Computed values

With GGA-PBE, we obtain for orthorhombic tridymite (SiO₂) in C222₁, orthorhombic (uniaxially strained by -2% along [001]) a lattice constant a of 5.012 Å, a cell parameter along the b axis of 8.957 Å, a cell parameter along the c axis of 8.229 Å, a density ρ of 2.161 g/cm3, an average distance from each atom to its closest neighbor of 1.618 Å and a minimum first-shell distance around Si of 1.611 Å. In the lab, SiO2 (C2221) shows a = 5.034, b = 8.755, c = 8.212 Å (diffraction, on the paper's own axes). In the lab, unstrained SiO2 (α-tridymite, C2221) shows a density of 2.26 g/cm³ (natural mineral). Calculations on HfWO₅ in Pm, monoclinic with GGA-PBEsol yield a lattice constant a of 3.875 Å, a cell parameter along the b axis of 3.795 Å, a cell parameter along the c axis of 6.558 Å, a density ρ of 7.711 g/cm3, an average distance from each atom to its closest neighbor of 1.895 Å and a β (conventional cell) of 98.99 °. Calculations on HfTi₃NbN₅ in R3m, rhombohedral (+1% biaxial strain parallel to (0001)) with GGA-PBE yield a lattice constant a of 3.105 Å, a cell parameter along the c axis of 37.37 Å, a density ρ of 7.745 g/cm3, an average distance from each atom to its closest neighbor of 2.166 Å, a minimum first-shell distance around Hf of 2.218 Å and a longest Hf–X distance (X = first-shell neighbor) of 2.224 Å. With DFT-LDA, we obtain for CoFePt2Ni4 in Pmmm (+0.8% biaxial strain in the (001) plane) a lattice constant a of 3.609 Å, a cell parameter along the b axis of 3.616 Å, a cell parameter along the c axis of 7.084 Å, a density ρ of 13.29 g/cm3, an average distance from each atom to its closest neighbor of 2.526 Å and a minimum first-shell distance around Co of 2.523 Å. Calculations on ScGa₂AlS₆ in Cm, monoclinic (at 3 gigapascals) with GGA-PBE yield a lattice constant a of 12.34 Å, a cell parameter along the b axis of 3.618 Å, a cell parameter along the c axis of 9.743 Å, a density ρ of 3.321 g/cm3, an average distance from each atom to its closest neighbor of 2.287 Å and an average first-shell bond length around the S site of 2.433 Å. With GGA-PBE, we obtain for GeSi₂O₆ in C2, monoclinic (+0.75% biaxial strain parallel to (001)) a lattice constant a of 8.873 Å, a cell parameter along the b axis of 5.043 Å, a cell parameter along the c axis of 5.558 Å, a density ρ of 3.002 g/cm3, an average distance from each atom to its closest neighbor of 1.645 Å and a minimum first-shell distance around Si of 1.628 Å. Calculations on LaYCr₂O₆ in R3, rhombohedral (at 5 gigapascals) with GGA-PBE yield a lattice constant a of 5.463 Å, a cell parameter along the c axis of 13.07 Å, a density ρ of 6.308 g/cm3, an average distance from each atom to its closest neighbor of 2.029 Å, a minimum first-shell distance around Y of 2.246 Å and a longest Y–X distance (X = first-shell neighbor) of 2.480 Å. Calculations on WMoSeTe2S in P3m1 (+0.5% biaxial strain in the (0001) plane) with rev-vdW-DF2 yield a lattice constant a of 3.400 Å, a cell parameter along the c axis of 13.29 Å, a density ρ of 8.067 g/cm3, an average distance from each atom to its closest neighbor of 2.577 Å, a minimum first-shell distance around Se of 2.556 Å and a longest Se–X distance (X = first-shell neighbor) of 2.556 Å. Calculations on PtCu₅Sn₆ in C2/m, monoclinic (+2% biaxial strain parallel to (001)) with GGA-PBEsol yield a lattice constant a of 12.67 Å, a cell parameter along the b axis of 4.201 Å, a cell parameter along the c axis of 8.569 Å, a density ρ of 8.917 g/cm3, an average distance from each atom to its closest neighbor of 2.598 Å and a minimum first-shell distance around Sn of 2.639 Å. With GGA-PBEsol, we obtain for GeSn3Si2N8 in C2 (-0.75% biaxial strain in the (001) plane) a lattice constant a of 9.687 Å, a cell parameter along the b axis of 7.085 Å, a cell parameter along the c axis of 6.786 Å, a density ρ of 5.822 g/cm3, an average distance from each atom to its closest neighbor of 1.812 Å and a minimum first-shell distance around Sn of 2.011 Å. Calculations on ZrTaTi₂Si₄ in Pmmm, orthorhombic with GGA-PBEsol yield a lattice constant a of 3.642 Å, a cell parameter along the b axis of 4.442 Å, a cell parameter along the c axis of 7.576 Å, a density ρ of 6.508 g/cm3, an average distance from each atom to its closest neighbor of 2.611 Å and a minimum first-shell distance around Si of 2.593 Å. With PBE+D3(BJ), we obtain for Hf₃ZrS₅Se₃ in Pm, monoclinic (uniaxially strained by +4.5% along [100]) a lattice constant a of 6.600 Å, a cell parameter along the b axis of 3.627 Å, a cell parameter along the c axis of 11.66 Å, a density ρ of 6.093 g/cm3, an average distance from each atom to its closest neighbor of 2.576 Å and a minimum first-shell distance around Zr of 2.554 Å. With PBE+U, we obtain for Ca₄Fe₉O₁₇ in C2, monoclinic a lattice constant a of 10.55 Å, a cell parameter along the b axis of 6.074 Å, a cell parameter along the c axis of 11.53 Å and a β (conventional cell) of 98.70 °. In the lab, Ca4Fe9O17 (C2) shows a = 10.442, b = 6.024, c = 11.368 Å (powder X-ray diffraction, on the paper's own axes). Calculations on LaPb₂TaO₆ in C2/m, monoclinic (-2.4% biaxial strain parallel to (001)) with r²SCAN yield a lattice constant a of 9.829 Å, a cell parameter along the b axis of 5.762 Å, a cell parameter along the c axis of 6.363 Å, a density ρ of 9.021 g/cm3, an average distance from each atom to its closest neighbor of 2.112 Å and a minimum first-shell distance around Ta of 1.966 Å. With GGA-PBE, we obtain for ZrTiSi₂ in P2₁/m, monoclinic (-0.8% biaxial strain parallel to (001)) a lattice constant a of 5.140 Å, a cell parameter along the b axis of 3.694 Å, a cell parameter along the c axis of 6.859 Å, a density ρ of 4.980 g/cm3, an average distance from each atom to its closest neighbor of 2.536 Å and a minimum first-shell distance around Si of 2.414 Å. With PBE+U, we obtain for YCo₂NiO₆ in Cmcm, orthorhombic a lattice constant a of 7.725 Å, a cell parameter along the b axis of 10.25 Å and a cell parameter along the c axis of 5.823 Å.